## Bi17BrEuSb6Se35 (space group Pm, #6)
r²SCAN+rVV10 results
K0: 30 GPa

## In2Se3 (space group Cc)
r²SCAN+rVV10 results
K0: 28 GPa
experiment: In2Se3 (beta' (monoclinic, layered), C2/m): bulk modulus = 41.7 GPa (powder, synchrotron XRD in diamond anvil cell)

## Cd8GdHg22LiS32 (space group P-42m, #111)
DFT (r2SCAN) results
K0: 56 GPa

## Ti2WC3 (space group P-3m1)
DFT (r2SCAN) results
K0: 303 GPa

## La3O7V2 (space group C2/m, #12)
DFT (r2SCAN) results
K0: 156 GPa

## Fe2Mg7O9 (space group C2/m, #12)
r²SCAN+U results
K0: 169 GPa

## Rh3Si (space group I4/mcm)
DFT (r2SCAN) results
K0: 252 GPa

## Pt2HfIn (space group Fm-3m)
DFT (PBEsol) results
K0: 188 GPa

## Ag2MgPbS4 (space group I-4, #82)
DFT (r2SCAN) results
K0: 54 GPa

## CuO6Y3 (space group P-1, #2)
DFT (r2SCAN) results
K0: 151 GPa

## Al3BaLa4Si7 (space group P-6m2, #187)
DFT (PBEsol) results
K0: 75 GPa

## Dy4O12Sn3 (space group P-1, #2)
DFT (r2SCAN) results
K0: 174 GPa

## ordered Ga0.5Al0.5GeTe0.25Se0.75 (space group P2/m, #10)
r²SCAN+rVV10 results
K0: 35 GPa

## PdCu3 (space group P63/mmc)
DFT (r2SCAN) results
K0: 169 GPa

## Cu2Te4W (space group I-42m, #121)
r²SCAN+rVV10 results
K0: 26 GPa

## Hg3O5W (space group P3m1, #156)
DFT (r2SCAN) results
K0: 49 GPa

## Al6Au3Ni2Pd6Zn (space group Cm, #8)
DFT (r2SCAN) results
K0: 162 GPa

## BCo4Si3 (space group R3, #146)
DFT (r2SCAN) results
K0: 238 GPa

## calcium pyrovanadate (space group P-1, #2)
r²SCAN+rVV10 results
K0: 75 GPa

## Na2O4TiZn (space group Pc, #7)
DFT (r2SCAN) results
K0: 74 GPa

## B3Mn8Si2 (space group Pmmn, #59)
DFT (r2SCAN) results
K0: 153 GPa

## Sr2TiVO6 (space group I4/mmm)
r²SCAN+U results
K0: 182 GPa

## KBa2SbS5 (space group I4/mcm)
r²SCAN+rVV10 results
K0: 32 GPa

## Bi3Pt4Sb5 (space group P-1, #2)
DFT (r2SCAN) results
K0: 104 GPa

## BHgSc (space group R-3m, #166)
DFT (r2SCAN) results
K0: 100 GPa

## As2CoO7Rb2 (space group P-421m, #113)
r²SCAN+U results
K0: 46 GPa

## BInTi (space group P-6m2, #187)
DFT (PBEsol) results
K0: 129 GPa

## InN2Pa (space group R-3m, #166)
DFT (r2SCAN) results
K0: 96 GPa

## Mo3N6Zr (space group P63/mcm, #193)
DFT (r2SCAN) results
K0: 222 GPa

## Pd2ScZr2 (space group I4/mmm, #139)
DFT (r2SCAN) results
K0: 125 GPa

## Ir3Sb3Te8 (space group Cmcm)
DFT (r2SCAN) results
K0: 25 GPa

## Rh4Sc3Te4Y (space group P-43m, #215)
r²SCAN+rVV10 results
K0: 120 GPa